We ran r²SCAN+D4 on SiBr3F (No. 62) and found that its magnetic moment is 0.00 μB per atom.
When Sr2MgTeO6 (P21/c) is calculated with PBE, the magnetic moment is 0.00 μB per atom.
When Y2CoAu (No. 225) is calculated with PBE, the magnetic moment is 0.00 μB per atom.
When EuCoGa5 (No. 123) is calculated with r2SCAN, the magnetic moment is 0.00 μB per atom.
Experimentally, CrFeRhGe (alloy, Fm-3m) has a saturation moment per atom of 0.725 μB (3 K, saturation magnetisation from M-H curve). When CrFeRhGe (No. 119) is calculated with r2SCAN, the magnetic moment is 0.00 μB per atom.
We ran PBE on NaY2CoO6 (P21/c) and found that its magnetic moment is 0.20 μB per atom.
We ran r2SCAN on YNi4Pb (No. 216) and found that its magnetic moment is 0.00 μB per atom.
We ran r2SCAN on Co3H (No. 71) and found that its magnetic moment is 1.28 μB per atom.
When CsMn4AsTe3 (No. 63) is calculated with r²SCAN+rVV10, the magnetic moment is 0.00 μB per atom.
We ran r²SCAN+rVV10 on CuZrTe2Cl6 (No. 2) and found that its magnetic moment is 0.00 μB per atom.
When RbMn2AsS (No. 65) is calculated with r²SCAN+rVV10, the magnetic moment is 0.00 μB per atom.
We ran PBE on Na5Ge4Cl (P-42m) and found that its magnetic moment is 0.00 μB per atom.
We ran PBEsol on RbAg6Sb3 (No. 8) and found that its magnetic moment is 0.00 μB per atom.
We ran r2SCAN on Dy2CdO4 (Fd-3m) (remark: 4f moments left out) and found that its magnetic moment is 0.00 μB per atom.
When RbAuCl3 (No. 12) is calculated with r²SCAN+rVV10, the magnetic moment is 0.00 μB per atom.
When KBiSCl2 (No. 11) is calculated with r2SCAN, the magnetic moment is 0.00 μB per atom.
When YNbCo4Sn2 (No. 123) is calculated with r2SCAN, the magnetic moment is 0.50 μB per atom.
We ran HSE06 on Cu3BS3 (R3c) and found that its magnetic moment is 0.00 μB per atom.
We ran r2SCAN on Hg2Ru2O7 (No. 227) and found that its magnetic moment is 0.00 μB per atom.
When Pd4Sn7Bi (C2/c) is calculated with r2SCAN, the magnetic moment is 0.00 μB per atom.
When LiCu2Sn (No. 59) is calculated with r2SCAN, the magnetic moment is 0.00 μB per atom.
We ran r2SCAN on rhombohedral potassium metaniobate and found that its magnetic moment is 0.00 μB per atom.
When BaMg4GeSi2 (No. 123) is calculated with r2SCAN, the magnetic moment is 0.00 μB per atom.
We ran PBE on CsCaBr2Cl (Pnma) and found that its magnetic moment is 0.00 μB per atom.
We ran r2SCAN on PdTi2S4 (Cm) and found that its magnetic moment is 0.00 μB per atom.
When Sr3VO4F (No. 140) is calculated with PBE, the magnetic moment is 0.22 μB per atom.
We ran r2SCAN on TlGdCuI5 (No. 15) (remark: the magnetic order is undecided) and found that its magnetic moment is 0.88 μB per atom.
We ran PBE on Cu3CdTi4O12 (No. 204) and found that its magnetic moment is 0.00 μB per atom.
When Hf6Ir16Si7 (No. 225) is calculated with r2SCAN, the magnetic moment is 0.00 μB per atom.
When Cs6K6As2Te3 (R-3m) is calculated with PBE, the magnetic moment is 0.00 μB per atom.
When Y2CuTe3I (No. 156) is calculated with r²SCAN+rVV10, the magnetic moment is 0.00 μB per atom.
When Rh3In11 (No. 6) is calculated with r2SCAN, the magnetic moment is 0.00 μB per atom.